PET-MAD-S 1.6 (machine-learned potential) gives La3YO6 (P3m1, #156) (-0.5% biaxial strain in the (0001) plane) an energy relative to the unstrained cell of 0.629 meV/atom and a mean in-plane stress, positive in tension of -1.281 GPa.
PBE gives GaAlAsSb (P3m1, #156) a shear modulus (Hill average) of 31.07 GPa, a Young's modulus (Hill average) of 77.60 GPa, an elastic constant C11 of 94.50 GPa, an elastic constant C12 of 33.37 GPa, an elastic constant C13 of 23.09 GPa and an elastic constant C33 of 116.1 GPa.
MACE-MPA-0 (machine-learned potential) predicts that FeCo5Pt6 (Cmmm) (+1.5% biaxial strain in the (001) plane) has a volume of 14 Å³/atom.
r2SCAN predicts that TiWSiGe (Pmm2, #25) has a volume of 15 Å³/atom.
PET-OMat-S (machine-learned potential) gives Ge2Sn2S3Se (Pm, #6) (at 4 GPa) a volume of 22 Å³/atom.
HSE06@PBE predicts that NaZnHF2 (Pmmm, #47) (at 5 GPa) has a computed smallest direct gap of 6.162 eV.
PBE gives Zr8CoPd2Cd (P4/mmm, #123) a net moment of 0.1 μB/atom.
PET-OMat-S (machine-learned potential) gives RuFe3Sn4 (R3, #146) an elastic constant C44 of 35.73 GPa, a Poisson's ratio (Hill average) of 0.294, a longitudinal speed of sound in a polycrystal of 3.847 km/s, a transverse speed of sound in a polycrystal of 2.079 km/s and an elastic Debye temperature of 267.6 K.
PET-OMat-S (machine-learned potential) gives TiZrVSi6 (P2, #3) an energy of formation of -0.5 eV/atom.
PBE gives tetragonal rutile SnO2 (+3% biaxial strain in the (001) plane, other dimensions held) a lowest optical phonon at the zone centre (negative if imaginary) of 127.0 cm⁻¹.
PBE predicts that Hf3TiAl2C2 (P3m1, #156) has a density of states within about 0.4 eV of the Fermi level of 0.346 states/eV per atom.
PBE gives LuAlO3 (P6_3/mmc, #194) an energy relative to the R-3c structure of -23.10 meV/atom.
vdW-DF-C09 gives NaNbO3 (Pm-3m, #221) a volume of 12 Å³/atom. In experiments on it, the volume is 12.24 Å³/atom (diffraction).
PBE predicts that Ga5AlN5P (Cm, #8) (+1% uniaxial strain along [010], other dimensions held) has a mean distance to the nearest neighbour of 1.995 Å, a shortest distance from N to its first shell of neighbours of 1.941 Å and a longest distance from N to its first shell of neighbours of 2.097 Å.
r2SCAN gives hexagonal Ni2In (at 4 GPa) a change in volume of -2.382 %.
PBE predicts that HfTiS4 (I41/amd) has a mean electron mass of 0.76 m_e.
PET-OMAD-S (machine-learned potential) gives Ta5TiC3Si3 (Cm, #8) (-2.25% biaxial strain in the (001) plane, other dimensions held) an energy relative to the unstrained cell of 22.04 meV/atom and a mean in-plane stress, positive in tension of -12.03 GPa.
r2SCAN predicts that La2ScAlO6 (P4/mmm, #123) has a lattice constant a of 3.946 Å, a lattice constant c of 7.758 Å, a density of 6.126 g/cm³ and a mean distance to the nearest neighbour of 2.075 Å.
HSE06@PBE gives RbAgO (I4/mmm, #139) a computed smallest direct gap of 3.023 eV.
PBE predicts that a sheet of GeSc2Te4 (+1.6% uniaxial strain along a shortest lattice vector) has a computed smallest direct gap of 1.118 eV.
PBE gives HfZr2O6 (C2) a mean electron mass of 0.63 m_e.
optB88-vdW predicts that MoWS4 (P-6m2, #187) (-2% biaxial strain in the (0001) plane) has a computed band gap of 1.0 eV. When unstrained MoWS4 (alloy, P63/mmc) is measured, the band gap is 1.4 eV (photoluminescence at ambient conditions).
SevenNet-0 (machine-learned potential) gives VCr2N3 (P-6m2, #187) a lowest optical phonon at the zone centre (negative if imaginary) of 135.8 cm⁻¹.
PBE gives TiWO5 (Pmn2_1, #31) (remark: doubtful: it includes the strain energy of another functional's geometry) an energy of formation of -2.5 eV/atom.